Calculated properties

1. Ba2ZrSnO6 (space group Fm-3m), Ga substituting for Sn, 1 in 4: SOGGA (remark: doubtful) total spin moment per cell 0.000 Bohr magnetons, maximum spin magnetic moment on a single atom 0.000 Bohr magnetons
2. FePt5 (space group P-62m), (10-10) surface, 4.1 Å film: LDA magnetic moment per atom 0.90 μB per atom
3. cubic ZnIr₂Hf (space group #225), (110) facet, 6.6 Å film: r²SCAN E_surf 2.25 J/m^2
4. monoclinic HfTeSe₄ (space group #12), atomically thin sheet, 1 layer: LDA CBM depth below vacuum 4.87 eV
5. orthorhombic AuTiHfN (space group #63), (001) facet, 8.6 Å film: PBEsol N(E) within ~0.2 eV of EF 0.530 states/eV per atom
6. Y2CN2O2 (space group P-3m1), (11-20) surface, 9.2 Å film: r²SCAN CBM depth below vacuum 1.20 eV
7. chalcopyrite MgSiAs₂, Se on the Si site (SeSi), 1 in 8: r²SCAN substitution energy E_sub 2.26 eV
8. monoclinic Y₂Sc₂GeBiTe₂ (space group #10): HSE06 calculated electronic band gap 0.00 eV
9. tetragonal NbCs₂OCl₅ (space group #107), Br on the Cl site (BrCl) (site 1 of 2), 1 in 20: LDA (remark: doubtful: it includes the strain energy of another functional's geometry) substitution energy E_sub 0.42 eV
10. tetragonal Ga₂AuSe₄ (space group #111), Ge on the Ga site (GeGa), 1 in 8: TM (remark: doubtful: it includes the strain energy of another functional's geometry) substitution energy E_sub 0.56 eV
11. orthorhombic Ti₅Si (space group #65), (100) facet, 7.8 Å film: r²SCAN average nearest-neighbor distance 2.665 Å, separation of the film's two opposite outermost atomic planes 5.843 Å, shortest interatomic distance 2.611 Å
12. trigonal Sn₈InCuAu₆ (space group #164), neutral Au self-interstitial (Auᵢ), 48-atom cell: HSE06 N(E) within ~0.4 eV of EF 0.306 states/eV per atom
13. trigonal Zr₁₀Si₇ (space group #162), Sn on the Si site (SnSi) (6-fold site), 1 in 21: HSE06 substitution energy E_sub 2.11 eV
14. orthorhombic Cu₅Ag (space group #38), (010) facet, 5.3 Å film: HSE06 WF 4.25 eV
15. rhombohedral Bi₃Se₄ (space group #166): r2SCAN+rVV10 (remark: doubtful: it includes the strain energy of another functional's geometry) formation energy per atom -0.35 eV/atom [experiment: formation enthalpy -204.5 kJ/mol (powder, 298 K, EMF of concentration cells)]
16. IrRhAl2 (space group Fm-3m), (110) surface, 8.4 Å film: BEEF-vdW N(E) within ~0.2 eV of EF 0.484 states/eV per atom
17. trigonal AlCoFe (space group #156), neutral antisite Fe on the Co sublattice (FeCo) (14-fold site), 36-atom cell: PBEsol N(E) within ~0.4 eV of EF 0.767 states/eV per atom, spin polarization near EF 5.45 %, total spin moment per cell 27.14 Bohr magnetons, maximum spin magnetic moment on a single atom 2.510 Bohr magnetons
18. cubic CoRhMnSi (space group #216), (110) facet, 6.1 Å film: PBEsol magnetic moment per atom 1.05 μB per atom
19. rhombohedral ZnHg₂MgS₄ (space group #160), (11-20) facet, 6.0 Å film: HSE06 calculated electronic band gap 2.64 eV
20. Ag9Cu (space group P4/m), (101) surface, 10.1 Å film: PBEsol N(E) within ~0.2 eV of EF 0.306 states/eV per atom
21. orthorhombic Bi₂Ca₂O₇ (space group #74), Ge on the Bi site (GeBi) (site 2 of 2), 1 in 8: PBEsol total spin moment per cell 1 Bohr magnetons, maximum spin magnetic moment on a single atom 0.154 Bohr magnetons
22. cubic ZnO (space group #223), neutral O self-interstitial (Oᵢ), 24-atom cell, Zn-rich: PBEsol defect formation energy 4.06 eV
23. tetragonal Zn₂AuLa₃ (space group #123), (110) facet, 10.5 Å film: LDA (VWN) (remark: doubtful: it includes the strain energy of another functional's geometry) E_surf 0.95 J/m^2
24. tetragonal SnCu₃ (space group #139), neutral C interstitial (Cᵢ), 32-atom cell, Sn-rich: PBEsol defect formation energy 3.13 eV
25. hexagonal Pt₃W (space group #194): r2SCAN+SOC N(E) within ~0.4 eV of EF 0.590 states/eV per atom
26. tetragonal InAg₅Sr (space group #119), (100) facet, 10.8 Å film: BEEF-vdW WF 4.16 eV
27. monoclinic CaSb₂O₄ (space group #12): HISS effective mass of electrons 0.92 mₑ
28. KNaPdSe2 (space group Cmc21), Fe substituting for Pd, 1 in 6: PBEsol total spin moment per cell 2 Bohr magnetons, maximum spin magnetic moment on a single atom 1.947 Bohr magnetons
29. orthorhombic RhIr₄La₂Ge₃ (space group #21): r2SCAN-L N(E) within ~0.4 eV of EF 0.582 states/eV per atom
30. tetragonal Ti₃Se (space group #82), (110) facet, 14.2 Å film: BEEF-vdW calculated electronic band gap 0.00 eV
31. 1T-TaS₂, Sb on the Ta site (SbTa), 1 in 9: r²SCAN N(E) within ~0.4 eV of EF 0.386 states/eV per atom
32. AlGeTe3, neutral Te vacancy in a sheet, 40-atom cell: HSE06 calculated max. energy gap near EF 1.801 eV, calculated highest occupied to lowest unoccupied eigenvalue gap 1.801 eV